Calculated properties

- K2Li4O3 in I4/mmm: optB86b-vdW mean atomic volume 11.5 Å³/atom
- HfZr2GeO8 in I-42m, no. 121: r²SCAN mean atomic volume 10.9 Å³/atom
- NiB in P63/mmc: GGA-PBEsol mean atomic volume 8.1 Å³/atom [expt.: NiB (Cmcm): volume = 8.02 Å³/atom (diffraction)]
- PbSi2O6 in P-31m, no. 162: PBE0 mean atomic volume 9.6 Å³/atom
- WSi2P4 in P21/m: r²SCAN mean atomic volume 19.2 Å³/atom
- Ga23Si2As12P11 in P3m1, no. 156: HSE mean atomic volume 21.6 Å³/atom
- La3CuSiS7 in P63, no. 173: HSE mean atomic volume 22.5 Å³/atom
- KNb8O14 in Pbam, no. 55: r²SCAN mean atomic volume 12.3 Å³/atom
- W2SeS3 in Pnma, no. 62: r²SCAN mean atomic volume 19.8 Å³/atom
- W5Re2C7 in P-6m2, no. 187: r²SCAN mean atomic volume 10.3 Å³/atom
- MgNiO3 in P-31c, no. 163: r2SCAN+rVV10 mean atomic volume 9.2 Å³/atom
- Lu5CdSc5SiO18 in P1: r2SCAN0 mean atomic volume 12.4 Å³/atom
- Cs8Pb7SnO12 in Pm, no. 6: HSE mean atomic volume 29.5 Å³/atom
- Cs2As6Te in P1, no. 1: r2SCAN+rVV10 mean atomic volume 38.4 Å³/atom
- NdAlO3 in Imma: r²SCAN mean atomic volume 10.6 Å³/atom [expt.: NdAlO3 (R-3c): volume = 10.69 Å³/atom (diffraction)]
- CuCd2MnS4 in I-42m, no. 121: r²SCAN mean atomic volume 22.0 Å³/atom